Calculated properties

compound & space group & case & measured & theory & calculated band gap [eV] \\
\hline
rhombohedral Ca2Pt3Rh & R-3m & - & - & optB86b-vdW & 0.00 \\
monoclinic Hg4Zn2SeTe5 & Cm & - & - & HISS & 0.73 \\
orthorhombic Ti2BN & Cmcm & shear strain of +2.25% between the [100] and [010] directions & - & PBEsol & 0.00 \\
orthorhombic BaCdLa2O5 & Immm & - & - & r2SCAN & 2.12 \\
tetragonal SrTiN2 & P4/nmm & - & band gap 1.63 eV (polycrystal, optical absorption edge) & ωB97X & 6.55 \\
cubic MgPdCuGe & F-43m & - & - & HSE06 & 0.00 \\
monoclinic Mg3ZnO4 & Pm & - & - & mBJ & 4.40 \\
cubic HfZr3CN3 & Pm-3m & - & - & HSEsol & 0.00 \\
cubic SnGe5N8 & F-43m & +1.6% (001) biaxial strain & - & HSE06 & 2.82 \\
trigonal SnTaAsO6 & P312 & - & - & PBEsol+SOC & 1.60 \\
orthorhombic BiInO3 & Pna21 & +2.4% biaxial strain parallel to (001), zero out-of-plane strain & - & mBEEF & 3.32 \\
orthorhombic Zr3P2O3 & Cmcm & - & - & r²SCAN+D3(BJ)-ATM & 0.67 \\